Calculated properties

Sc3In2N5 (I4/mmm)
functional: PET-OMAD-S (machine-learned potential)
C44: 126.0 GPa
νH: 0.234
longitudinal acoustic velocity (polycrystalline average): 7.537 km s⁻¹
transverse sound velocity vt of the polycrystalline aggregate: 4.442 km s⁻¹
elastic Debye temperature θD: 645.0 K

ScLuO3 (scandium lutetium oxide) (R-3c, No. 167)
functional: SevenNet-l3i5+D3(BJ) (machine-learned potential)
C44: 52.61 GPa

Sc4AlN5 (R-3m)
functional: MACE-MPA-0 (machine-learned potential)
C44: 141.1 GPa
νH: 0.209
longitudinal acoustic velocity (polycrystalline average): 9.855 km s⁻¹
transverse sound velocity vt of the polycrystalline aggregate: 5.977 km s⁻¹
elastic Debye temperature θD: 887.0 K

Mn-Fe-Pd-Ni compound MnFePdNi (P3m1, No. 156)
functional: MACE-MPA-0 (machine-learned potential)
C44: 50.42 GPa
νH: 0.300
longitudinal acoustic velocity (polycrystalline average): 4.504 km s⁻¹
transverse sound velocity vt of the polycrystalline aggregate: 2.409 km s⁻¹
elastic Debye temperature θD: 345.7 K

Hf2TiC3 (P-3m1)
functional: PET-OMAD-S (machine-learned potential)
C44: 184.7 GPa
νH: 0.206
longitudinal acoustic velocity (polycrystalline average): 6.532 km s⁻¹
transverse sound velocity vt of the polycrystalline aggregate: 3.973 km s⁻¹
elastic Debye temperature θD: 579.3 K

Pb3C2Ge (P3m1, No. 156)
functional: PET-MAD-S 1.6 (machine-learned potential)
C44: 25.25 GPa

Pd
functional: LDA
C44: 81.42 GPa
νH: 0.387
longitudinal acoustic velocity (polycrystalline average): 4.919 km s⁻¹
transverse sound velocity vt of the polycrystalline aggregate: 2.112 km s⁻¹
elastic Debye temperature θD: 293.5 K
observed: C44 71.73 GPa (single crystal, 300 K), Poisson's ratio 0.39 (fcc), longitudinal speed of sound 4540 m/s (fcc, 293 K), transverse speed of sound 1900 m/s (fcc), Debye temperature 278.3 K (polycrystal, calorimetric, Heat capacity at 1.4-4.2 K)

Fe3Co2Pd (P4/mmm)
functional: PET-OMat-S (machine-learned potential)
C44: 99.87 GPa
νH: 0.325
longitudinal acoustic velocity (polycrystalline average): 5.477 km s⁻¹
transverse sound velocity vt of the polycrystalline aggregate: 2.788 km s⁻¹
elastic Debye temperature θD: 403.2 K